First-principles data

Compound; Space group; observed; Theory; Remark; Debye temperature from elastic wave velocities [K]
lutetium monogermanide; P2₁/m, #11; -; r2SCAN; -; 296.9
Ca₃S₅O; Imm2, #44; -; MACE-MPA-0 (machine-learned potential); -; 285.1
MgAl₂Se₂S₂; C2, #5; -; HSE06; -; 309.7
Sc₄TaS₂; Cmcm, #63; -; r2SCAN; -; 358.4
Ni₂Co₈Pt; C2/m, #12; -; MACE-MPA-0 (machine-learned potential); -; 484.5
YAgSnPbS4; P2/m; -; MACE-MPA-0 (machine-learned potential); -; 222.9
Ti4C3O; Pm-3m; -; MACE-MPA-0 (machine-learned potential); -; 929.0
orthorhombic ruthenium diboride; -; Debye temperature = 720 K (orthorhombic layered, puckered boron honeycomb, calorimetric, low-temperature heat capacity); HSE06; -; 800.2
AgAu₅Cu; Imm2, #44; -; PET-OMat-S (machine-learned potential); -; 133.2
Sc₃Sn₄Si; P6̄, #174; -; PET-OMAD-S (machine-learned potential); -; 193.4
Hf₂O; Pnnm, #58; -; r2SCAN; -; 396.1
RbAgS₃; C2/c, #15; -; PET-OMat-S+D3(BJ) (machine-learned potential); -; 155.2
Fe₃InSnPb; Amm2, #38; -; PET-OMat-S (machine-learned potential); -; 281.0
Cd₂Hg₂SSe₃; Amm2, #38; -; r2SCAN; -; 164.5
Ba₄Zn₂AsP₃; P1, #1; -; SevenNet-0 (machine-learned potential); -; 181.5
TiNb3NiCu3; Pmm2; -; SevenNet-0 (machine-learned potential); doubtful: it relaxed to a cell whose proportions differ from the given one's by over 8%; 249.9
BaInP; Pnma; -; PBEsol; -; 234.7
LaY3Hf3ZrO14; R-3m; -; SevenNet-0 (machine-learned potential); -; 482.0
RbCa₂Cl₅; Immm, #71; -; PBEsol; -; 250.0
Ba₃SrPBr₅; Imm2, #44; -; MACE-MPA-0+D3(BJ) (machine-learned potential); -; 171.6
B₂CV₆; R3̄, #148; -; PET-MAD-S 1.6 (machine-learned potential); -; 624.7
Pd₅Te; Cmmm, #65; -; PBEsol; -; 250.1
barium metaniobate; Pbam, #55; -; PBEsol; -; 452.5
GaAl₂P₃; Cc, #9; -; GFN1-xTB (tight binding); -; 434.6